HSEsol run on copper(I) tetracyanoborate (P-43m), -4.5% strain along [001], no Poisson relaxation finished: calculated smallest valence-to-conduction band gap at the same k-point = 5.077 eV, energy relative to the unstrained structure = 7.404 meV per atom, uniaxial tensile stress (negative in compression) = -3.410 GPa
GLLB-SC run on InTaO4 (Cmmm), +2% uniaxial strain along [100], other dimensions held finished: calculated smallest valence-to-conduction band gap at the same k-point = 4.744 eV
HSE06 hybrid DFT run on MgZnO2 (P-4m2), -1% uniaxial strain along [001] finished: calculated smallest valence-to-conduction band gap at the same k-point = 3.698 eV [experiment: MgZnO2 (alloy, P63mc): band gap = 4.5 eV (film)]
HSE06 hybrid DFT run on ordered K2NaAs0.5P0.5 (P-6m2) finished: calculated smallest valence-to-conduction band gap at the same k-point = 0.820 eV
GW (G0W0@HSE06) run on Ca2AgO6I (R3), uniaxially strained by +4.5% along [1-100] finished: calculated smallest valence-to-conduction band gap at the same k-point = 3.960 eV
HSE06+D3(BJ) run on W3MoS4O4 (Pm), -1% uniaxial strain along [100] finished: calculated smallest valence-to-conduction band gap at the same k-point = 1.742 eV
TM run on ScTiNO2 (I212121) finished: calculated smallest valence-to-conduction band gap at the same k-point = 1.857 eV
SCAN run on ScGe2TaO6 (Amm2) finished: calculated smallest valence-to-conduction band gap at the same k-point = 3.538 eV
r2SCAN+SOC run on ordered In0.25Ga0.75P0.25As0.75 (P3m1) finished: calculated smallest valence-to-conduction band gap at the same k-point = 0.351 eV
r2SCAN meta-GGA run on MgTa2O6 (Amm2) finished: calculated smallest valence-to-conduction band gap at the same k-point = 4.300 eV [experiment: MgTa2O6 (P42/mnm): band gap = 4.28 eV (absorption edge in optical transmission)]
DFT (PBEsol) run on ordered Ge0.5Si2.5N4 (F-43m) finished: calculated smallest valence-to-conduction band gap at the same k-point = 3.467 eV
rVV10 run on ZnN6 (P21/c), +1.5% uniaxial strain along [010] finished: calculated smallest valence-to-conduction band gap at the same k-point = 3.635 eV
HSE06 hybrid DFT run on PbCdSnS3 (P3m1) finished: calculated smallest valence-to-conduction band gap at the same k-point = 0.851 eV
HSE06 hybrid DFT run on ordered Ca2Ta0.5Nb0.5N3 (C2) finished: calculated smallest valence-to-conduction band gap at the same k-point = 2.684 eV
DD-r2SCANH run on K3LuTa2O8 (P-3m1) finished: calculated smallest valence-to-conduction band gap at the same k-point = 7.724 eV
HSE12s+SOC run on Ti3Si4C7 (R3m) finished: calculated smallest valence-to-conduction band gap at the same k-point = 1.999 eV
r2SCAN+SOC run on CsTlGeCl5Br (Imm2) finished: calculated smallest valence-to-conduction band gap at the same k-point = 2.000 eV
GW (G0W0@HSE06) run on ZnMoO4 (I41/a) finished: calculated smallest valence-to-conduction band gap at the same k-point = 3.783 eV [experiment: ZnMoO4 (wolframite, P2/c): band gap = 3.22 eV]
HSE06 hybrid DFT run on K2LuInO4 (P2/m) finished: calculated smallest valence-to-conduction band gap at the same k-point = 4.181 eV
DD-RSH-CAM run on KAgO2 (C2/m) finished: calculated smallest valence-to-conduction band gap at the same k-point = 4.479 eV
WC run on CdGaAlSSe3 (P1), -1% biaxial strain in the (001) plane finished: calculated smallest valence-to-conduction band gap at the same k-point = 1.893 eV
HSE06 hybrid DFT run on Rb2CdSnBr6 (R3) finished: calculated smallest valence-to-conduction band gap at the same k-point = 2.935 eV
rev-vdW-DF2 run on Ba4Tl3InP4 (Cm) finished: calculated smallest valence-to-conduction band gap at the same k-point = 1.121 eV
HSE06 hybrid DFT run on ordered Si0.5Ge0.5 (R-3m), +1.5% (0001) biaxial strain, out-of-plane dimension fixed finished: calculated smallest valence-to-conduction band gap at the same k-point = 1.033 eV
HSE06 hybrid DFT run on sodium hydrosulfide (I4/m) finished: calculated smallest valence-to-conduction band gap at the same k-point = 3.922 eV
r2SCAN+rVV10 run on ZnPb2I6 (C2/m) finished: calculated smallest valence-to-conduction band gap at the same k-point = 2.520 eV
DD-RSH-CAM run on ScPS2Se2 (C2) finished: calculated smallest valence-to-conduction band gap at the same k-point = 2.297 eV
evGW@r2SCAN run on NBrCl (P-1), +2.4% (100) biaxial strain, out-of-plane dimension fixed finished: calculated smallest valence-to-conduction band gap at the same k-point = 5.497 eV
HSE12 run on epsilon-iron monosilicide, under biaxial strain of +1% in the (001) plane (remark: doubtful: the k-points may have missed a band edge, or a crossing of bands) finished: calculated smallest valence-to-conduction band gap at the same k-point = 2.006 eV [experiment: unstrained FeSi (P213): smallest direct gap = 0.08 eV (single crystal, 4.2 K, infrared reflectivity and THz spectroscopy)]
GW (G0W0@HSE06) run on Nb2Ru3Sn2 (R3m) finished: calculated smallest valence-to-conduction band gap at the same k-point = 1.051 eV
DFT (PBEsol) run on Y2TeH4 (R-3m) finished: calculated smallest valence-to-conduction band gap at the same k-point = 1.202 eV
MN15 run on 4H-zinc sulfide, under biaxial strain of +3.6% in the (0001) plane finished: calculated smallest valence-to-conduction band gap at the same k-point = 4.552 eV [experiment: unstrained ZnS (4H, P63mc): band gap = 3.85 eV]